Task: estimate the HSE06 result for Zr₂Fe₃Ni (R3̄m, #166) (remark: not the ground state).
Answer: magnetization M 1.46 μB/atom

Q: What does HSE06 give for Au₇Co (Fm3̄m, #225) (remark: not the ground state)?
A: The mean atomic volume is 17.1 Å³ per atom.

Task: estimate the PBEsol result for CdTiWO₆ (P3̄1c, #163).
Answer: ΔEf -2.30 eV per atom

Q: What does GW (G0W0@HSE06) give for diniobium pentoxide (Nb₂O₅) (P1̄, #2) (external pressure of 16 GPa)?
A: The theoretical minimum direct band gap is 3.831 eV.
Experimentally, Nb2O5 (orthorhombic T-phase, Pbam) at ambient pressure has a band gap of 3.42 eV (powder, UV-vis spectroscopy).

Q: What does r2SCAN+rVV10 give for MnPbSb₂O₈ (Cmmm, #65)?
A: The mean atomic volume is 12.4 Å³ per atom.

Q: What does r2SCAN give for silicon(IV) oxide (SiO₂) (I4₁/amd, #141) (+0.5% uniaxial deformation along [100])?
A: The lowest optical phonon frequency at Γ (imaginary shown as negative) is -30.85 cm^-1, the average high-frequency dielectric constant is 1.819 and the orientationally averaged refractive index in the long-wavelength limit is 1.349.
In the lab, unstrained SiO2 (amorphous) shows an electronic permittivity of 2.25 and a refractive index of 1.458 (fibre core).

Q: What does LC-ωPBE give for Y₃AlTe₆ (R3̄, #148)?
A: The theoretical band gap is 5.24 eV.

Task: estimate the SCAN result for ordered NbW₀.₅Mo₀.₅Se₄ (Pmm2, #25).
Answer: DOS within ~0.4 eV of EF 0.381 states/eV per atom

Task: estimate the RPA@r2SCAN result for γ-nitrogen (N).
Answer: total-energy difference E − E_P63/mmc -3.14 meV/atom

Q: What does mBEEF give for V4WC4P (R-3m)?
A: The mean atomic volume is 10.0 Å³ per atom.

Task: estimate the vdW-DF-cx result for Cu₂HgSnSSe₃ (Cm, #8) (-0.5% uniaxial deformation along [001]).
Answer: theoretical band gap 0.00 eV

Q: What does HSE06 give for KLaO2 (P63/mmc) (at 10 GPa)?
A: The second-order elastic constant C33 is 143.1 GPa, the second-order elastic constant C44 is 34.99 GPa, the νH is 0.318, the polycrystalline longitudinal sound velocity is 5.786 km s⁻¹, the transverse sound velocity vt of the polycrystalline aggregate is 2.991 km s⁻¹ and the θD from the mean sound velocity is 390.4 K.